First-principles data

With GGA-PBE, we obtain for TiZr2NbO8 (Pmmm) (remark: doubtful: it includes the strain energy of another functional's geometry) an enthalpy of formation of -3.00 eV atom⁻¹. With GGA-PBE, we obtain for a neutral Fe vacancy (V_{Fe}) in MgCu2-type ZrFe2 (supercell size: 24 atoms) a density of electronic states g(E) within roughly 0.4 eV on either side of the Fermi level of 0.961 states/eV per atom, a near-E_F spin polarization of -16.89 %, a M_tot per cell of 21.38 Bohr magnetons and a largest on-site spin moment of 1.873 Bohr magnetons. With HSE06@PBE, we obtain for Mo2S3Se (P21/m) a calculated minimum direct energy gap of 1.847 eV. Calculations on a (0 0 1) slab of rock salt barium oxide (Fm-3m, No. 225) (thickness t = 11.0 Å) with WC (remark: doubtful: it includes the strain energy of another functional's geometry) yield a surface energy per unit area of 0.34 J m-2. Calculations on a (1 0 0) slab of orthorhombic perovskite magnesium metagermanate (thickness t = 5.1 Å) with GGA-PBEsol yield a CBM depth below vacuum of 4.04 eV. With GGA-PBEsol, we obtain for a Se-for-P substitution (Se_{P}) (next to 3 Mn and 6 Ni) in Mn1 Ni1 P1 (P-62m, No. 189) (dopant: Se, 11.1%) a density of electronic states g(E) within roughly 0.4 eV on either side of the Fermi level of 0.670 states/eV per atom, a near-E_F spin polarization of -42.98 %, a M_tot per cell of 20.02 Bohr magnetons and a largest on-site spin moment of 2.221 Bohr magnetons. Calculations on Cu1 Eu1 O2 (R-3m, No. 166) with GGA-PBE yield a V/N of 16.9 Å3/atom. In the lab, it shows a volume of 16.23 Å³/atom (diffraction). With DFT-LDA, we obtain for a (10-10) slab of S1 Sn3 Te2 (P-3m1, No. 164) (thickness t = 3.7 Å) (remark: doubtful: it includes the strain energy of another functional's geometry) a surface energy per unit area of 0.61 J m-2. Calculations on a (0 1 0) slab of Ge1 N2 O1 Si1 (Cc, No. 9) (thickness t = 11.4 Å) with HSE06@PBE yield a valence band maximum below the vacuum level of 7.53 eV. With GGA-PBE, we obtain for a Pt-for-Cu substitution (Pt_{Cu}) in As1 Cu1 Mg1 (P4/nmm, No. 129) (sublattice concentration 1/8) a unit cell dimension a of 4.031 angstrom, a unit-cell edge length c of 6.308 angstrom, a mean dopant–neighbour distance over the 12 closest atoms of 2.776 angstrom and a ΔV/V (per-atom volumes) of 0.884 %. With HSEsol, we obtain for a (1 0 0) slab of As3 Ga1 In2 (I-4m2, No. 119) (thickness t = 8.4 Å) a valence band maximum below the vacuum level of 5.32 eV. With rVV10, we obtain for a sheet of SnPt2S6 (P-31m) (2 layers) a valence band maximum below the vacuum level of 6.33 eV. With GGA-PBEsol, we obtain for neutral antisite In on the P sublattice (In_{P}) (site 1 of 3) in As2 Ga1 In4 P3 (Cm, No. 8) (supercell size: 30 atoms) an average nearest-neighbor outward relaxation at the defect site of 0.157 angstrom and a largest displacement magnitude among host-lattice atoms of 0.177 angstrom. Calculations on B substituting for C (site 3 of 3) in SnSi4C5 (I-4m2) (10% B) with DFT-LDA (remark: doubtful) yield a M_tot per cell of 0.378 Bohr magnetons and a largest on-site spin moment of 0.108 Bohr magnetons. With r²SCAN, we obtain for a P-for-S substitution (P_{S}) in zinc blende ZnS (F-43m, No. 216) (dopant: P, 12.5%) a unit cell dimension a of 5.390 angstrom, a mean dopant–neighbour distance over the 4 closest atoms of 2.305 angstrom and a ΔV/V (per-atom volumes) of 0.184 %. Calculations on Cr1 O4 Sn1 (Cmmm, No. 65) with GGA-PBEsol yield a unit cell dimension a of 6.503 angstrom, a unit-cell edge length b of 6.537 angstrom, a unit-cell edge length c of 3.054 angstrom, a density of 6.004 g/cm^3, a mean nearest-neighbor separation of 1.934 angstrom and a minimum interatomic distance of 1.905 angstrom. With GGA-PBEsol, we obtain for a (0 1 0) slab of HfO2 (hafnium oxide) (P21212, No. 18) (thickness t = 7.7 Å) a surface energy per unit area of 2.78 J m-2. With GGA-PBEsol, we obtain for a (1 1 0) slab of ZnSe (zinc selenide) (thickness t = 12.0 Å) a valence band maximum below the vacuum level of 5.67 eV. As measured, the (110) surface of ZnSe (F-43m) has an ionisation energy of 6.82 eV ((110) face). With LAK, we obtain for Lu1 Se4 V1 (I41/amd, No. 141) a reciprocal of the direction-averaged inverse hole effective mass of 0.838 m_e. Calculations on the (110) surface of Pd2Ni3 (I4/mmm) (5.7 Å film) with GGA-PBE yield a density of electronic states g(E) within roughly 0.2 eV on either side of the Fermi level of 1.692 states/eV per atom, a near-E_F spin polarization of -72.19 % and a largest on-site spin moment of 0.838 Bohr magnetons. Calculations on ThIrGa (P31m) with GGA-PBEsol yield a density of electronic states g(E) within roughly 0.4 eV on either side of the Fermi level of 0.620 states/eV per atom. With GGA-PBEsol, we obtain for a (0 0 1) slab of C3 Nb2 Ta1 (I4/mmm, No. 139) (thickness t = 20.2 Å) a density of electronic states g(E) within roughly 0.2 eV on either side of the Fermi level of 0.327 states/eV per atom. Calculations on a (0 1 0) slab of NiSi (nickel monosilicide) (Pmmn, No. 59) (thickness t = 8.2 Å) with GGA-PBE yield a work function of 4.85 eV. In the lab, NiSi (Pnma) shows a work function of 4.84 eV. With HSE06@PBE, we obtain for the (001) surface of ZnP2O6 (C2/c) (9.5 Å film) a CBM depth below vacuum of 4.34 eV. Calculations on a (11-20) slab of Ag1 As2 Pt1 Sr2 (P-6m2, No. 187) (thickness t = 4.3 Å) with GGA-PBEsol yield a work function of 3.49 eV. With rev-vdW-DF2, we obtain for a sheet of As (arsenic) (Cmce, No. 64) (5 layers thick) a density of electronic states g(E) within roughly 0.2 eV on either side of the Fermi level of 0.057 states/eV per atom. With HSE06@PBE, we obtain for a (1 0 0) slab of Cd2 S1 Se1 (Pmn21, No. 31) (thickness t = 8.6 Å) a calculated minimum direct energy gap of 2.319 eV. Calculations on a C-for-N substitution (C_{N}) in AlN (aluminum nitride) (sublattice concentration 1/18) with HSE06@PBE (remark: doubtful) yield a M_tot per cell of 1 Bohr magnetons. Calculations on a (11-20) slab of LiInTe2 (lithium indium telluride) (P3m1, No. 156) (thickness t = 6.8 Å) with GGA-PBEsol yield a calculated E_gap of 1.23 eV. In experiments on bulk LiInTe2 (tetragonal, I-42d), the band gap is 1.5 eV (direct). With PBE+D3(BJ), we obtain for an As-for-P substitution (As_{P}) (next to 4 Ga) in Al1 Ga3 N2 P2 (Pm, No. 6) (sublattice concentration 1/8) a calculated ε(lowest unoccupied) − ε(highest occupied) of 0.000 eV. With optB86b-vdW, we obtain for a (0 1 0) slab of Ge1 Si1 Ta1 Ti1 (Cm, No. 8) (thickness t = 3.6 Å) a density of electronic states g(E) within roughly 0.2 eV on either side of the Fermi level of 1.057 states/eV per atom. With PET-OMAD-S (machine-learned potential), we obtain for Ag1 Au2 (Immm, No. 71) an enthalpy of formation of -0.04 eV atom⁻¹.